First-principles data

| crystal | space group | case | theory | remark | result | experimental value |
|---|---|---|---|---|---|---|
| ordered In0.125Ga0.875Se0.75S0.25 | P3m1, no. 156 | uniaxial strain ε = -1% along [11-20] | MACE-MPA-0+D3(BJ) (machine-learned potential) | - | strain energy per atom 0.585 meV atom⁻¹; uniaxial tensile stress (negative in compression) -0.773 GPa | - |
| Ca3ZnAl3Sn2 | P-62m, no. 189 | - | PBEsol | - | formation energy from the elements -0.44 eV/atom | - |
| KCdCl2Br | P4/mmm, no. 123 | - | B3LYP | - | mean atomic volume 31.4 A^3/atom | - |
| Al2SiTe | I-42d, no. 122 | +1.5% [001]/[100] shear strain | PBEsol | - | strain energy per atom 0.674 meV atom⁻¹; shear component of the stress tensor 0.550 GPa | - |
| BaPdSnSi2 | I4mm, no. 107 | - | r2SCAN | - | lowest optical phonon frequency at Γ (imaginary shown as negative) 87.27 cm^-1 | - |
| CsBiSTe | R3m, no. 160 | - | SevenNet-l3i5 (machine-learned potential) | - | lowest optical phonon frequency at Γ (imaginary shown as negative) 32.36 cm^-1 | - |
| K3Sr3P2Sb | P-62m, no. 189 | - | GW (G0W0 from HSE06) | - | calculated band-gap energy 1.27 eV | - |
| YAgO2 | C2/m, no. 12 | - | MACE-MPA-0 (machine-learned potential) | - | lowest optical phonon frequency at Γ (imaginary shown as negative) 84.83 cm^-1 | - |
| GaO | Immm | - | GFN1-xTB (tight binding) | doubtful: it relaxed to a cell whose proportions differ from the given one's by over 8% | mean atomic volume 14.6 A^3/atom | - |
| TiNi2Si2 | I4/mmm, no. 139 | - | PBEsol | - | electronic DOS in a window of about ±0.2 eV centered on the Fermi energy 0.765 states/eV per atom; Hill shear modulus 68.01 GPa; Hill-averaged Young's modulus 181.3 GPa; C11 221.9 GPa; C12 141.4 GPa; C13 154.6 GPa | - |
| Sr2PdGa3 | Pmm2, no. 25 | - | r2SCAN | - | mean atomic volume 25.2 A^3/atom | - |
| TaRhNi2 | I-4m2, no. 119 | - | LDA | - | electronic DOS in a window of about ±0.2 eV centered on the Fermi energy 0.763 states/eV per atom; average vF 2.787 10⁵ m/s | - |
| In5BAs2Sb4 | P3m1, no. 156 | - | PBEsol | - | formation energy from the elements 0.17 eV/atom | - |
| B7N5P2 | I-4m2, no. 119 | - | LDA | doubtful | hole effective mass (harmonic mean over directions) 0.437 m_e | - |
| La2NiZn | Amm2, no. 38 | pressurized to 3 GPa | rVV10 | - | calculated band-gap energy 0.00 eV | - |
| Ga3AlN4 | R3m | -1.6% uniaxial strain along [11-20] | PBEsol | without LO-TO splitting | top zone-centre optical mode 768 cm^-1 | - |
| zirconium monotelluride (ZrTe) | P4/nmm, no. 129 | (001) in-plane biaxial strain of +2.4% | r2SCAN+D3(BJ) | without LO-TO splitting | top zone-centre optical mode 194 cm^-1 | - |
| ordered Nb0.5Ta0.5C | P4mm, no. 99 | - | BEEF-vdW | - | mean atomic volume 11.3 A^3/atom | - |
| NaHClBr | Cm, no. 8 | biaxially strained by +1.5% in the (100) plane, cell otherwise fixed | r2SCAN+D3(BJ) | - | lowest optical phonon frequency at Γ (imaginary shown as negative) 71.16 cm^-1; orientationally averaged electronic relative permittivity εr,∞ 2.453; static refractive index n(0) averaged over directions 1.566 | - |
| RbKLaYO4 | P2/m, no. 10 | - | r2SCAN | - | hole effective mass (harmonic mean over directions) 1.237 m_e; ω_max(Γ) of the simulation cell 483.8 cm^-1; mixing energy relative to K2LaYO4 and Rb2LaYO4 in the P2/m structure 0.129 meV atom⁻¹ | - |
| CsCl-type RhIn | Pm-3m, no. 221 | (001) in-plane biaxial strain of -2% | r2SCAN+rVV10 | - | electronic DOS in a window of about ±0.2 eV centered on the Fermi energy 0.338 states/eV per atom; average vF 6.479 10⁵ m/s; mean in-plane normal stress in the tension-positive convention -0.165 GPa | - |
| SrCuSF | P4/nmm, no. 129 | - | PET-OMAD-S (machine-learned potential) | - | mean atomic volume 16.2 A^3/atom | volume 16.94 Å³/atom (diffraction) |
| aluminium tantalate (AlTaO4) | F-43m, no. 216 | - | r2SCAN+D3(BJ)-ATM | - | mean atomic volume 23.5 A^3/atom | AlTaO4 (C2/m): volume 11.73 Å³/atom (diffraction) |
| NbInO2 | R-3m, no. 166 | lattice fixed to that of VInO2 | vdW-DF-C09 | - | electronic DOS in a window of about ±0.2 eV centered on the Fermi energy 0.457 states/eV per atom; average vF 4.143 10⁵ m/s | - |